Calculated properties

We ran MACE-MPA-0 (machine-learned potential) on Ga2PAs (space group Pmc21) and found that its ΔE<sub>f</sub> is -0.4 eV per atom.

When a two-dimensional crystal of Br1 Ga1 S1 (space group Pmn2<sub>1</sub>) (1 layer thick) is calculated with LDA, the ΔE<sub>f</sub> is -1.0 eV per atom.

When Ag12 Al1 Ga1 In2 (space group I4/mmm) is calculated with PET-MAD-S 1.6 (machine-learned potential), the ΔE<sub>f</sub> is 0.0 eV per atom.

We ran PBEsol on Au2 Ga2 La1 Zn1 (space group P-3m1) and found that its ΔE<sub>f</sub> is -0.5 eV per atom.

When As2 Ca1 Ga2 O7 (space group R32) is calculated with r2SCAN+rVV10 (remark: doubtful: it includes the strain energy of another functional's geometry), the ΔE<sub>f</sub> is -2.0 eV per atom.

We ran r2SCAN+rVV10 on Ba1 Hg1 K1 Sb1 (space group F-43m) and found that its ΔE<sub>f</sub> is -0.8 eV per atom.

We ran r2SCAN+D3(BJ) on Nb2 S5 Se1 W1 (space group Cm) and found that its ΔE<sub>f</sub> is -1.1 eV per atom.

We ran HSE06 on Hf3 N1 Si1 (space group Cmcm) (remark: doubtful: it includes the strain energy of another functional's geometry) and found that its ΔE<sub>f</sub> is -1.2 eV per atom.

When platinum ditelluride (space group P6<sub>3</sub>mc) is calculated with r2SCAN+D3(BJ), the ΔE<sub>f</sub> is -0.4 eV per atom. In experiments on PtTe2 (P-3m1), the formation enthalpy is -14 kcal/mol (298 K).

When La5Pb2O12 (space group C2/m) is calculated with HSE06, the ΔE<sub>f</sub> is -2.5 eV per atom.

We ran r2SCAN+rVV10 on F6 Mo1 Zn1 (space group C2/m) and found that its ΔE<sub>f</sub> is -2.6 eV per atom.

When Ag1 In2 Na1 Te4 (space group I-42m) is calculated with HSE06, the ΔE<sub>f</sub> is -0.5 eV per atom.

We ran PET-MAD-S 1.6 (machine-learned potential) on Ba8Mg2InSn (space group I4/mmm) and found that its ΔE<sub>f</sub> is -0.3 eV per atom.

We ran LDA on Cr2 Nb2 Ti3 (space group C2/m) (remark: doubtful: it includes the strain energy of another functional's geometry) and found that its ΔE<sub>f</sub> is 0.1 eV per atom.

We ran PET-MAD-S 1.6 (machine-learned potential) on La4 Pd3 Pt1 (space group Pmm2) and found that its ΔE<sub>f</sub> is -1.0 eV per atom.

When Ge1 Nb3 Ru3 Si2 (space group P-62m) is calculated with r2SCAN, the ΔE<sub>f</sub> is -0.6 eV per atom.

We ran PBEsol on Ru1 Ta5 (space group C2/m) and found that its ΔE<sub>f</sub> is -0.2 eV per atom.

When Ga1 Sc2 Sn3 (space group I4<sub>1</sub>/amd) is calculated with HSE06 (remark: doubtful: it includes the strain energy of another functional's geometry), the ΔE<sub>f</sub> is -0.5 eV per atom.

When Mo5 W4 (space group I4/mmm) is calculated with HSE06 (remark: doubtful: it includes the strain energy of another functional's geometry), the ΔE<sub>f</sub> is 0.0 eV per atom.

We ran HSE06 on Hf3 Pd4 Si4 W1 (space group Pm) and found that its ΔE<sub>f</sub> is -0.9 eV per atom.

We ran MACE-MPA-0 (machine-learned potential) on Sr8BiSb2AsBr4 (space group Pm) and found that its ΔE<sub>f</sub> is -1.5 eV per atom.

We ran HSE06 on copper germanium selenide (space group Cc) and found that its ΔE<sub>f</sub> is -0.4 eV per atom. In experiments on it, the formation enthalpy is -173.9 kJ/mol (powder, 298 K, EMF with a solid Cu+ electrolyte).

We ran r2SCAN on Cu1 Ge2 Ni3 Si2 Sr4 (space group Fmm2) and found that its ΔE<sub>f</sub> is -0.5 eV per atom.

We ran PBEsol on Fe1 Hf2 Pd1 Sb2 (space group I-42d) and found that its ΔE<sub>f</sub> is -0.7 eV per atom.